Calculated properties

| Formula | Symmetry | System | observed | Functional | Result |
|---|---|---|---|---|---|
| SnCd3Se4 | Cmmm | - | - | GGA-PBEsol | atomic volume 23.3 Å3/atom |
| NbVSe4 | Cmmm | biaxially strained by -1% in the (001) plane | - | MS2 | DOS within ~0.2 eV of E_F 0.541 states/eV per atom; spin polarisation in the vicinity of the Fermi level 42.36 %; largest local magnetic moment (spin contribution) 1.428 Bohr magnetons |
| PbSnSeTe | P4/mmm | uniaxial strain ε = +1.5% along [001] | - | r²SCAN | ΔE vs. the undeformed cell 2.510 meV/atom; uniaxial stress σ (positive in tension) 1.695 GPa |
| AlIn2PSb2 | I-4m2 | - | - | GGA-PBEsol | lowest optical-branch frequency at the BZ center (negative for an imaginary mode) 46.17 cm-1 |
| Al3Ni2Y | P6/mmm | -4.5% biaxial strain in (11-20), no Poisson relaxation | - | PET-OMat-S (machine-learned potential) | ΔE vs. the undeformed cell 61.88 meV/atom; average in-plane normal stress (+ tensile, − compressive) -15.42 GPa |
| Bi3Sn2Ag3Au7 | P3m1 | external pressure of 3 GPa | - | GGA-PBE | volumetric strain -3.736 % |
| PbHgNa2Li4 | P4/mmm | biaxially strained by +1.6% in the (001) plane | - | GGA-PBEsol | DOS within ~0.2 eV of E_F 0.417 states/eV per atom; ΔE vs. the undeformed cell 1.108 meV/atom; average in-plane normal stress (+ tensile, − compressive) 0.652 GPa |
| Na9Sn4 | Cmcm | +1.5% shear strain between [010] and [001] | - | r2SCAN+D3(BJ) | theoretical band gap 0.00 eV |
| Ca4AsBiO | I4mm | - | - | MACE-MPA-0 (machine-learned potential) | bulk elastic modulus 45 GPa |
| TiO2 (titania) | P42/nmc | - | TiO2 (P42/mnm): volume = 10.39 Å³/atom (diffraction) | MACE-MPA-0+D3(BJ) (machine-learned potential) | atomic volume 10.0 Å3/atom |
| MgAl3 | Cmmm | +1.5% biaxial strain in the (001) plane | - | PBE+D4 | atomic volume 17.6 Å3/atom |
| LiNaCl2 | P4/mmm | biaxially strained by -3% in the (001) plane | - | GGA-PBE | ΔE vs. the undeformed cell 7.852 meV/atom; average in-plane normal stress (+ tensile, − compressive) -2.124 GPa |
| Ni3Au2Sb2 | Cm | - | - | LDA | DOS within ~0.2 eV of E_F 0.550 states/eV per atom |
| Ba5Ni4CO13 | Pm | - | - | PBE+U | largest local magnetic moment (spin contribution) 1.580 Bohr magnetons |
| InGaS2 | P-6m2 | on the lattice of InGaSe2 | - | PBE+D3(BJ) | lowest optical-branch frequency at the BZ center (negative for an imaginary mode) 13.84 cm-1 |
| B1 strontia | - | - | - | LDA | hole eff. mass (directional harmonic avg.) 0.823 m_0 |